Simulation summary

Experimentally, Cs2SnGeBr6 (alloy, Pm-3m) has a band gap of 1.9 eV (diffuse reflectance). At the PBE0@PBE level, Cs2SnGeBr6 (P4/m) shows a calculated smallest direct gap of 1.508 eV.